DFT results

Zr$_2$CoZn$_3$ intermetallic [R$\bar{3}$m]
functional: DFT (r2SCAN)
Zr-site V$_{zz}$: 2.00 ×10²¹ V/m²
EFG asymmetry (Zr): 0.00
Zr quadrupolar coupling magnitude: 8.50 MHz
highest nuclear quadrupole resonance frequency of zirconium: 2.55 MHz
Co-site V$_{zz}$: 3.14 ×10²¹ V/m²
EFG asymmetry (Co): 0.00

Cd$_3$AsCl$_3$ [Pnma]
functional: r²SCAN+rVV10
energy separation between the two highest valence bands: 0.00 eV

zirconium cobalt platinum silicide (Zr$_2$CoPt$_3$Si$_4$) [P$\bar{4}$m2]
functional: DFT (r2SCAN)
formation energy from the elements: -0.95 eV per atom

YNi$_2$Ga$_2$ intermetallic [I4/mmm]
functional: DFT (r2SCAN)
Y 4d PDOS at E$_F$ (states/eV/Y atom): 0.77
Ni 3d PDOS at E$_F$ (states/eV/Ni atom): 0.50
Ga 4s PDOS at E$_F$ (states/eV/Ga atom): 0.028
Ga 4p PDOS at E$_F$ (states/eV/Ga atom): 0.37

Cs2C3HO3N3·2H2O [Imm2]
functional: DFT (r2SCAN)
electron mass parallel to the c-axis: 0.87 m_e
effective electron mass in the a direction: 2.2 m_e

Cu2Zn3 [Imma]
functional: DFT (r2SCAN)
imaginary part of the interband dielectric function at 3 eV: 9.8
imaginary part of the interband dielectric function at 5 eV: 4.8

cesium scandium neptunium sulfide (Cs$_2$Sc$_2$NpS$_6$) [C2/m]
functional: r²SCAN+rVV10
atomic volume: 28.6 Å³/atom

lithium cobalt rhodium fluoride (LiCoRhF$_6$) [P4$_2$nm]
functional: r²SCAN+U
effective mass of electrons: 4.50 m_e

CoCr(PO$_4$)$_2$ [P2$_1$/m]
functional: r²SCAN+U
electron density-of-states effective mass: 7.2 m_e
conduction band effective density of states N$_c$ at room temperature: 4.8e+20 per cm³
spacing of the two lowest conduction bands in the spin channel of the CBM: 0.00 eV
spin splitting between the conduction band edges: 3.33 eV
hole effective mass: 3.3 m_e
valence-band density-of-states effective mass: 3.2 m_e

NiSn$_4$ intermetallic [Ccce]
functional: DFT (r2SCAN)
calculated band gap with SOC: 0.00 eV

Sc$_6$GaAs$_2$Se$_3$ [C2/m]
functional: DFT (r2SCAN)
Sc 3d PDOS at E$_F$ (states/eV/Sc atom): 0.46
Ga 4s PDOS at E$_F$ (states/eV/Ga atom): 0.002
Ga 4p PDOS at E$_F$ (states/eV/Ga atom): 0.34
As 4s PDOS at E$_F$ (states/eV/As atom): 0.002
As 4p PDOS at E$_F$ (states/eV/As atom): 0.052
Se 4p PDOS at E$_F$ (states/eV/Se atom): 0.050

cerium zinc germanide (Ce$_2$Zn$_6$Ge$_3$) [P$\bar{6}$2m]
functional: DFT (r2SCAN)
magnetic moment per atom: 0.00 Bohr magnetons per atom
experiment: saturation moment per atom = 0.1455 μB (2 K, magnetization at 6 T)

VNi$_2$Pt$_2$ intermetallic [C2/m]
functional: DFT (r2SCAN)
imaginary part of the interband dielectric function at 0.5 eV: 88
imaginary part of the interband dielectric function at 0.75 eV: 57
imaginary part of the interband dielectric function at 1 eV: 52
imaginary part of the interband dielectric function at 1.25 eV: 60
imaginary part of the interband dielectric function at 1.5 eV: 58
imaginary part of the interband dielectric function at 2 eV: 39

C$_{16}$H$_{20}$Cl$_2$N$_4$O$_4$ [C2]
functional: r²SCAN+rVV10
Cl-site V$_{zz}$: 4.07 ×10²¹ V/m²
EFG asymmetry (Cl): 0.95
Cl quadrupolar coupling magnitude: 8.04 MHz
highest nuclear quadrupole resonance frequency of chlorine: 4.59 MHz

ordered Sr$_{0.875}$Ca$_{0.125}$ [P$\bar{6}$m2]
functional: DFT (r2SCAN)
site-resolved magnetic moment (Ca): -0.06 Bohr magnetons

PtSiP [P21]
functional: DFT (r2SCAN)
electron density-of-states effective mass: 1.7 m_e
conduction band effective density of states N$_c$ at room temperature: 5.5e+19 per cm³
energy separation to the next conduction band: 0.78 eV
hole effective mass: 0.33 m_e
valence-band density-of-states effective mass: 1.0 m_e
effective density of states in the valence band at room temperature: 2.7e+19 per cm³